{"formula": "cubic MnFeCo₂", "sg": "Fm-3m", "xc": "r2SCAN", "largest site-resolved magnetic moment [Bohr magnetons]": 3.15, "magnetization [T]": 2.31, "modulus of the electron spin polarization P(EF) [%]": 21, "E(lowest non-FM order) − E(FM) [meV per magnetic atom]": 260}
{"formula": "orthorhombic LiCu₂O₂", "sg": "Pnma", "xc": "r2SCAN", "heat of formation [eV per atom]": -1.10, "experimental value": "formation enthalpy -555.8 kJ/mol (powder, 298 K, HCl solution calorimetry at room temperature)"}
{"formula": "tetragonal LaB₂C₂", "sg": "P4/mbm", "case": "(001) surface", "xc": "PBEsol", "vacuum work function [eV]": 2.31}
{"formula": "1T'-MoTe₂", "xc": "r²SCAN+rVV10", "degree of current spin polarization (negative when minority-spin dominated) [%]": 0.00, "square root of the Fermi-surface average of v_F² [10⁵ m/s]": 2.19, "minimum directional plasma frequency [eV]": 0.79, "resistivity–mean free path product [10⁻¹⁶ Ω m²]": 113.0, "best-axis ρλ product [10⁻¹⁶ Ω m²]": 97.3, "resistivity scaling figure of merit ρ0 × λ (worst axis) [10⁻¹⁶ Ω m²]": 158.0}